Calculated properties

Co2PdNi intermetallic in P-6m2 was studied in PET-OMat-S (machine-learned potential), where its volume equals 12.1 Å³ per atom.
A (11-20)-oriented surface of titanium vanadium indium carbide (TiVInC) in P63mc (7.6 Å thick) was studied in r2SCAN, where its average nearest-neighbor distance equals 2.198 Å, its slab thickness d between the centres of the outermost atoms equals 6.310 Å and its shortest interatomic distance d_min equals 1.898 Å.
Within HISS, a (100)-oriented surface of In2Ga2BAs5 in I-4m2 (4.0 Å thick) is found to have a calculated E_g of 1.47 eV.
Within SG4, a (001)-oriented surface of TiGaAl intermetallic in I41/amd (18.0 Å thick) is found to have a density of states within about 0.2 eV of the Fermi energy of 0.449 states/eV per atom.
A (010)-oriented surface of Ga3PAs2 in Cc (17.8 Å thick) was studied in HSE06, where its calculated lowest direct bandgap equals 1.807 eV.
Within PBEsol, Zn4SSe2Te in R3m (remark: without LO-TO splitting) is found to have a highest optical phonon frequency at Γ of 307 cm⁻¹.
Within HSE06, a neutral titanium-on-cobalt antisite defect (Ti_Co) in Ti3Co2Al3 intermetallic in P-62m (24-atom simulation cell) is found to have a density of states within about 0.4 eV of the Fermi energy of 0.531 states/eV per atom.
ZrTi2Ni9 in R-3m was studied in PBEsol, where its density of states within about 0.4 eV of the Fermi energy equals 0.324 states/eV per atom.
copper niobium oxide (Cu3Nb2O8) in P-1 was studied in HSE06 (remark: not the ground state), where its net magnetic moment μ equals 0.23 Bohr magnetons per atom.
InGa3As3Sb in R3m was studied in r2SCAN, where its a equals 4.157 Å and its cell length c equals 41.20 Å.
A neutral nickel-on-zirconium antisite defect (Ni_Zr) in ZrNi3Ge2Si2 in Pm (32-atom simulation cell, with respect to the elemental phases) was studied in LDA (remark: doubtful: it includes the strain energy of another functional's geometry), where its formation energy equals 1.83 eV.
A neutral P-on-In antisite (site 1 of 7) in In7N2PAs4 in Imm2 (28-atom cell, from the pure elements) was studied in LDA (remark: doubtful: it includes the strain energy of another functional's geometry), where its formation energy equals 0.34 eV.
ZrSn2S5Se in Cm was studied in r2SCAN+D3(BJ), where its calculated lowest direct bandgap equals 1.039 eV.
A (001)-oriented surface of BaCa2Sn intermetallic in Cmcm (9.0 Å thick) was studied in HSE03+SOC, where its density of states within about 0.2 eV of the Fermi energy equals 1.028 states/eV per atom.
A (100)-oriented surface of rubidium silver chloride (Rb2AgCl7) in C2/m (10.0 Å thick) was studied in PET-MAD-S 1.6 (machine-learned potential), where its specific surface energy equals 0.17 J/m^2.
A (11-20)-oriented surface of TiTaW intermetallic in P3m1 (6.8 Å thick) was studied in SevenNet-0 (machine-learned potential), where its specific surface energy equals 2.61 J/m^2.
Bi substituting for Sb (site 1 of 2) in Sc8SnSb5 in I-4 (1 in 10) was studied in HSE06, where its density of states within about 0.4 eV of the Fermi energy equals 0.800 states/eV per atom.
A neutral Al-on-Ni antisite in VNi2Al in P4/mmm (32-atom cell) was studied in LDA, where its density of states within about 0.4 eV of the Fermi energy equals 0.879 states/eV per atom.
Within r2SCAN, Na5AuBrCl3 in Cm (remark: doubtful) is found to have a CBM effective mass of 0.59 mₑ.
A (100)-oriented surface of calcium iridium cobalt silicide (CaIrCoSi2) in I-4m2 (4.0 Å thick) was studied in optB88-vdW (remark: doubtful: it includes the strain energy of another functional's geometry), where its specific surface energy equals 2.00 J/m^2.
Within PBEsol, TaTe4 in P4/mcc is found to have a volume of 28.5 Å³ per atom. Measurements on TaTe4 (P4cc) find a volume of 28.89 Å³/atom (diffraction).
Within PBEsol, Ti3Mn5 intermetallic in Im-3m is found to have a heat of formation of -0.23 eV per atom.
A nickel atom occupying a platinum lattice site (Ni_Pt) (site 3 of 4) in Fe2Pt9Au intermetallic in P4/mmm (1 out of 36) was studied in PET-OMat-S (machine-learned potential), where its substitution energy equals -0.04 eV.
Within HSE06, an antimony atom occupying a magnesium lattice site (Sb_Mg) in trirutile magnesium tantalate (1 out of 4) is found to have a calculated largest E_g near the Fermi energy of 2.193 eV and a calculated energy gap between occupied and unoccupied states of 0.000 eV. As measured, undoped MgTa2O6 (P42/mnm) has a band gap of 4.28 eV (absorption edge in optical transmission).